Calculated properties

Compound; Space group; Case; Method; Remark; Result; experiment
C6H4F8N2O6; P-1, No. 2; ε_[100] = -0.5%, uniaxial; HSE06+D3; -; "a 4.993 Å; length of lattice vector b 6.344 Å; c-axis length 8.986 Å; crystal density 2.096 g/cm^3; average nearest-neighbor distance ⟨d_NN⟩ 1.260 Å; smallest first-neighbour distance of oxygen 1.199 Å"; -
C2H12B2N2; P2_1/c, No. 14; P = 4 GPa; HSE06+D3; -; "a 4.259 Å; length of lattice vector b 6.351 Å; c-axis length 9.276 Å; crystal density 1.292 g/cm^3; average nearest-neighbor distance ⟨d_NN⟩ 1.108 Å; smallest first-neighbour distance of hydrogen 1.019 Å"; C2H12B2N2 (P21/c): a = 4.576, b = 6.811 Å (single crystal, 100 K, single-crystal diffraction, on the paper's own axes)
Fe5Mn2Pd; Imm2, No. 44; -; DFT-PBEsol; not the ground state; "a 2.491 Å; length of lattice vector b 15.96 Å; c-axis length 4.329 Å; crystal density 9.567 g/cm^3; average nearest-neighbor distance ⟨d_NN⟩ 2.382 Å"; -
C6FeGe2N6; P-3, No. 147; P = 1 GPa; r2SCAN+rVV10; doubtful: the cells may differ in a second way, such as a distortion that only some of them made, so their differences needn't come from the stated change; "a 7.040 Å; c-axis length 4.989 Å; crystal density 2.770 g/cm^3; volume change -8.524 %"; -
V5Ga2C3; R-3m; -; DFT-r2SCAN; -; "a 2.919 Å; c-axis length 45.60 Å; crystal density 6.367 g/cm^3; average nearest-neighbor distance ⟨d_NN⟩ 2.149 Å"; -
Fe3PtPdNi7; Pmmm; -; DFT-PBEsol; -; "a 3.631 Å; length of lattice vector b 3.637 Å; c-axis length 10.42 Å; crystal density 10.62 g/cm^3; average nearest-neighbor distance ⟨d_NN⟩ 2.473 Å"; -
Cu7Ni3; C2/m, No. 12; -; DFT-r2SCAN; -; "a 12.75 Å; length of lattice vector b 3.556 Å; c-axis length 5.008 Å; crystal density 9.281 g/cm^3; average nearest-neighbor distance ⟨d_NN⟩ 2.487 Å; conventional unit cell angle β 101.9 deg"; -
Ge2SeSn2Te3; Pm, No. 6; ε_[010] = -0.8%, uniaxial; r2SCAN+rVV10; -; "a 4.726 Å; length of lattice vector b 4.160 Å; c-axis length 11.85 Å; crystal density 6.019 g/cm^3; average nearest-neighbor distance ⟨d_NN⟩ 2.722 Å; smallest first-neighbour distance of germanium 2.515 Å"; -